YCuTeS in #8 by r2SCAN (remark: doubtful) => ε_∞ (isotropic average) 9.444, directionally averaged long-wavelength refractive index 3.073
LiScPb2O6 in #146, under uniaxial strain of +1.6% in the [11-20] direction by BLYP => ε_∞ (isotropic average) 5.902, directionally averaged long-wavelength refractive index 2.429
K4Ca4Bi3As in I4mm by r2SCAN => ε_∞ (isotropic average) 5.947, directionally averaged long-wavelength refractive index 2.439
chalcopyrite MgSiP2, +1.5% [100]/[001] shear strain by PBEsol (remark: doubtful) => ε_∞ (isotropic average) 8.895, directionally averaged long-wavelength refractive index 2.982; vs experimental value: unstrained MgSiP2 (I-42d): electronic permittivity 7.423 (single crystal, in the basal plane, ellipsometry)
RbKHgSe in #119 by r2SCAN => ε_∞ (isotropic average) 5.530, directionally averaged long-wavelength refractive index 2.352, signed birefringence (n_ε − n_ω) 0.000
SrMgCdAs2O8 in #146 by AM05 => ε_∞ (isotropic average) 3.514, directionally averaged long-wavelength refractive index 1.875, signed birefringence (n_ε − n_ω) -0.024
Cs3TeO4H in #215 by PBEsol (remark: doubtful) => ε_∞ (isotropic average) 3.021, directionally averaged long-wavelength refractive index 1.738
Zn2OS in I-42d by PBEsol (remark: doubtful) => ε_∞ (isotropic average) 5.917, directionally averaged long-wavelength refractive index 2.433
cubic perovskite MgTlF3 by N12 => ε_∞ (isotropic average) 2.992, directionally averaged long-wavelength refractive index 1.730, signed birefringence (n_ε − n_ω) 0.000
Sc2Se2Te in #71 by PBEsol (remark: doubtful) => ε_∞ (isotropic average) 12.57, directionally averaged long-wavelength refractive index 3.546
VBiO5 in #15 by PBEsol (remark: doubtful) => ε_∞ (isotropic average) 5.118, directionally averaged long-wavelength refractive index 2.262
SrGa2S2Se2 in #66 by PBEsol => ε_∞ (isotropic average) 6.113, directionally averaged long-wavelength refractive index 2.472
Al2S2Se in #109 by r2SCAN => ε_∞ (isotropic average) 4.316, directionally averaged long-wavelength refractive index 2.078, signed birefringence (n_ε − n_ω) -0.043
Ba4CdTe5 in #139 by PBEsol (remark: doubtful) => ε_∞ (isotropic average) 8.291, directionally averaged long-wavelength refractive index 2.880
Ag3TiF7 in #160 by PBEsol => ε_∞ (isotropic average) 3.968, directionally averaged long-wavelength refractive index 1.992
MgCd3SeTe3 in #25, under uniaxial strain of +2% in the [010] direction, other dimensions fixed by PBEsol (remark: doubtful) => ε_∞ (isotropic average) 7.857, directionally averaged long-wavelength refractive index 2.803